PBE run on monoclinic Cr₃KO₈ (C2/m), ε_[001] = -2%, uniaxial finished: me* = 1.12 mₑ
PBEsol run on vacancy-ordered double perovskite TiK₂Cl₆ (Fm3̄m) finished: enthalpy of formation = -1.84 eV per atom [experiment: formation enthalpy -1761 kJ/mol, or -2.028 eV/atom (powder, 298.15 K, National Bureau of Standards evaluation of thermochemical measurements)]